Simulation summary

In experiments on GeO2 (P42/mnm), the thermal conductivity is 52.9 W/(m K) (film, 1100 nm, along c, 300 K, time-domain thermoreflectance). At the Boltzmann equation in PET-MAD, on a structure that the potential relaxed and DFT didn't level, GeO2 [P2/m, no. 10] (temperature: 300) shows a κC/(κP + κC) at 300 K (phonon BTE, ML potential) of 2.88 %, a Γ_4ph/Γ_total of heat-carrying modes (300 K, BTE, ML potential) of 2.3 %, a κ-weighted median phonon MFP (MLIP, BTE, 300 K) of 59.4 nm, a lattice thermal conductivity along the a axis at 300 K from the Boltzmann transport equation with a machine learning interatomic potential of 16.81 W/(m K), a κ_lat along the b axis at 300 K from the phonon Boltzmann equation with a machine-learned potential of 43.78 W/(m K) and a lattice contribution to the c-axis thermal conductivity at 300 K from Boltzmann transport theory with a machine learning potential (MLP) of 19.58 W/(m K).